Formula	Symmetry	System	Method	Remark	Highest phonon wavenumber at q = 0 (without LO–TO splitting) [cm^-1]	measured
trigonal Te	-	under 1.5 GPa pressure	PBE+D3	without LO-TO splitting	127	Te (trigonal, P3121) at ambient pressure: highest zone-centre phonon = 140 cm⁻¹ (300 K, Raman scattering)
CoNi3Cu2Sn6	P-3m1	-	MACE-MPA-0 (machine-learned potential)	without LO-TO splitting	223	-
gallium antimonide GaSb	-	biaxially strained by +4.5% in the (001) plane	PBEsol	without LO-TO splitting	208	GaSb (F-43m): highest zone-centre phonon = 226 cm⁻¹ (by Raman scattering, on a bulk sample)
palladium nickel silicide PdNiSi4	#166	-	PET-OMat-S (machine-learned potential)	doubtful: it relaxed to a cell whose proportions differ from the given one's by over 8%; without LO-TO splitting	336	-
rock-salt TiN	Fm-3m	+0.5% uniaxial strain along [111]	GFN1-xTB (tight binding)	without LO-TO splitting	281	-
Ba2FeNbO6	P4/mmm	-	PET-OMat-S (machine-learned potential)	not the ground state; without LO-TO splitting	659	-
chromium antimonide CrSb	#194	with the lattice vectors of TiSb	PET-OMat-S (machine-learned potential)	without LO-TO splitting	218	-
Al2PSb	#160	under 8 GPa pressure	r2SCAN	without LO-TO splitting	472	-